Calculated properties

Crystal; Space group; Case; Method; Result; lab value
HfOS; P213; (001) surface, 8.4 Å film; PBEsol; EA 2.92 eV; -
rhombohedral NiAl₄; R-3m; (10-11) surface plane, 4.9-Å-thick slab; PBE; work function φ 4.19 eV; -
rhombohedral GaAlS₃; R-3; -; PBEsol; static dielectric constant 19.5; -
tetragonal CdAl₂S₄; I4₁/amd; In dopant on a Cd site, 1 out of 4; PBEsol; "calculated maximum gap around the Fermi energy 1.733 eV; calculated energy separation between the highest filled and lowest empty states 0.000 eV"; CdAl2S4 (I-4): optical gap 3.94 eV (assuming a direct transition, at 85 K, from optical transmittance and reflectance, on a single crystal)